Simulation summary

When RbClF (I4/mmm, no. 139) is calculated with DFT (PBEsol), the conduction-band effective mass is 1.46 m0. We ran hybrid DFT (HSE06) on Zr₂Co (I4/mmm, no. 139) (lattice parameters set to Ti₂Co values) and found that its computed E_g is 0.0 eV. In experiments on unstrained Zr2Co (I4/mcm), the band gap is 0 eV (a metal, no gap). When B₃As₂Sb (Imm2, no. 44) (uniaxially strained by -1.5% along [010]) is calculated with DFT (PBEsol), the volume per atom is 15 A^3/atom. When In₃BN₂P₂ (P4̄m2, no. 115) is calculated with rev-vdW-DF2, the computed E_g is 0.0 eV.